First-principles data

C1 N2 Ta6 (P312) was studied in rev-vdW-DF2, where its computed band gap equals 0.00 eV.
Within r2SCAN meta-GGA, Al1 Ni4 Th1 (Cmmm) is found to have a computed band gap of 0.00 eV.
Within r2SCAN+rVV10, C1 N2 Nb6 (P312) is found to have a computed band gap of 0.00 eV.
In the lab, SrCuO2 (Cmcm) shows a band gap of 1.42 eV (single crystal, 300 K, polarized absorption). Within r2SCAN meta-GGA, tetragonal SrCuO2 is found to have a computed band gap of 0.10 eV.
Within DD-r2SCANH with spin-orbit coupling, Na4 O5 Te1 (P-1) is found to have a computed band gap of 6.13 eV.
Within HSE06 hybrid DFT, Cd1 Hg3 O16 Pb1 Sn3 Zn4 (P1) is found to have a computed band gap of 1.51 eV.
Within G0W0 with spin-orbit coupling, Cs1 Lu1 Nb2 O8 Rb2 (P-3m1) is found to have a computed band gap of 6.87 eV.
Within HSE06 hybrid DFT, Ba3 Cd2 F4 Sb2 (I4/mmm) is found to have a computed band gap of 1.08 eV.
Within G0W0 with spin-orbit coupling, Na4 O10 Sr4 Ti1 Zr1 (P4) is found to have a computed band gap of 6.10 eV.
Bi1 Ga1 Ge10 O24 (Cmm2) was studied in HSE06 hybrid DFT, where its computed band gap equals 1.99 eV.
Within r2SCAN meta-GGA, Mn1 Ta2 (I4/mcm) is found to have a computed band gap of 0.00 eV.
Within HSE06 hybrid DFT, Ca1 Hf3 O8 Rb2 (R-3m) is found to have a computed band gap of 5.76 eV.
Within HSE06 hybrid DFT, hexagonal SrNiO3 is found to have a computed band gap of 3.04 eV.
Cu1 Ga1 O4 Zn2 (Pmn21) was studied in HSE06 hybrid DFT, where its computed band gap equals 1.22 eV.
Within r2SCAN meta-GGA, Ti2Si (P6222) is found to have a computed band gap of 0.00 eV.
Within r2SCAN+rVV10, Cd6 F11 Pb2 Te5 Tl5 (P-4m2) (ISPIN = 1) is found to have a computed band gap of 1.43 eV.
Within r2SCAN meta-GGA, B1 Ba1 F4 H4 O4 Rb1 Zn1 (I-4) is found to have a computed band gap of 4.88 eV.
PdHf3O8 (P1) was studied in HSE06 hybrid DFT, where its computed band gap equals 2.89 eV.
Within HSE06 hybrid DFT, Ga1 In3 N4 (I-42m) is found to have a computed band gap of 0.93 eV.
Al1 In1 O6 Te1 (P321) was studied in r2SCAN+rVV10, where its computed band gap equals 2.99 eV.
Experiment gives B4 C1 (rhombohedral, R-3m) a band gap of 2.1 eV (298 K, listed as direct). Within r2SCAN+rVV10, B4 C1 (P-1) is found to have a computed band gap of 3.19 eV.
Ir1 O7 Ta1 Y2 (Imma) was studied in DD-RSH-CAM with spin-orbit coupling, where its computed band gap equals 2.44 eV.
Ba7 O24 Pb4 Sr1 Ti4 (P-43m) was studied in r2SCAN meta-GGA, where its computed band gap equals 2.01 eV.
Ca3 Cd1 O12 Ti3 Zr1 (P2) was studied in HSEsol, where its computed band gap equals 3.80 eV.
Measurements on O3 Y2 (Ia-3) find a band gap of 5.6 eV (approximate). O3 Y2 (R-3c) was studied in G0W0 with spin-orbit coupling, where its computed band gap equals 6.59 eV.
Ge1 O4 Pb1 (Pbcn) was studied in r2SCAN meta-GGA, where its computed band gap equals 0.34 eV.
Within r2SCAN meta-GGA, Ti2Ge (P-62m) is found to have a computed band gap of 0.00 eV.
Experimentally, SnO2 (Pbcn) has a band gap of 3.74 eV (film, optical transmission). Within QSGW, alpha-PbO2-type SnO2 (Pbcn) is found to have a computed band gap of 4.79 eV.
Cu1 Na3 O12 Sb2 Ta2 (P42/n) was studied in r2SCAN meta-GGA, where its computed band gap equals 0.29 eV.
Al1 Be1 Cu1 S7 Si2 (P31) was studied in HSE06 hybrid DFT, where its computed band gap equals 2.73 eV.
Within an optimally tuned hybrid with spin-orbit coupling, Ge2 O7 Tl2 (P21/c) is found to have a computed band gap of 2.47 eV.
Nb1 W9 (R-3m) was studied in r2SCAN meta-GGA, where its computed band gap equals 0.00 eV.